DFT results

- YAlN2 in P4/mmm: PBEsol0 calculated lowest direct bandgap 2.212 eV
- TiSnBa₂O₆ in #123, +1.5% biaxial strain parallel to (001): LDA calculated lowest direct bandgap 2.324 eV
- ZnCd₂MgSe₄ in #82, +2.4% biaxial strain parallel to (001): PBE calculated lowest direct bandgap 0.962 eV
- AgGaTe2 in I-42d: PBE calculated lowest direct bandgap 0.195 eV; vs experiment: band gap 1.32 eV (chalcopyrite, 298 K, direct)
- Al₂Ga₄InYN₈ in #6, uniaxial strain ∥ [100]: +2.4%, transverse dimensions constant: LDA calculated lowest direct bandgap 1.420 eV
- Cu₆S₂HCl in #5: PBE+D4 calculated lowest direct bandgap 0.866 eV
- ordered Mg₀.₅Zn₀.₅O in #156, +3.6% biaxial strain parallel to (0001): HSE06@PBE calculated lowest direct bandgap 3.293 eV; vs experiment: Mg0.5Zn0.5O (alloy, P63mc): band gap 4.5 eV (film)
- GaIn₃Te₂Se₂ in #156, +0.8% biaxial strain parallel to (0001): HSE06@PBE (remark: doubtful: a single step from semilocal orbitals may not be sound here) calculated lowest direct bandgap 0.273 eV
- B1 lead telluride: PBE calculated lowest direct bandgap 0.892 eV; vs experiment: smallest direct gap 0.32 eV (rocksalt, 300 K, direct)
- GaAlSc₂O₆ in #146: B3LYP calculated lowest direct bandgap 6.950 eV
- ordered Ga₁.₅Al₀.₅O₃ in #8, +1% biaxial strain parallel to (100): PBE0@PBE calculated lowest direct bandgap 4.866 eV; vs experiment: Ga1.5Al0.5O3 (alloy, monoclinic beta, C2/m): band gap 5.15 eV (film, XPS energy loss onset)
- In₃P₂As in #156: GW (G₀W₀@LDA) calculated lowest direct bandgap 0.694 eV
- Ba2ZrTiO6 in P4/mmm, -2% uniaxial strain along [001]: optB88-vdW calculated lowest direct bandgap 2.379 eV
- BiAlO3 in R3m: r2SCAN calculated lowest direct bandgap 3.492 eV
- NbTaAg₂O₆ in #146, +1.6% biaxial strain parallel to (11-20): PBEsol calculated lowest direct bandgap 1.753 eV
- ordered W₀.₂₅Mo₀.₇₅S₂ in #187, +1% (0001) biaxial strain, out-of-plane dimension fixed: PBE0@PBE calculated lowest direct bandgap 2.815 eV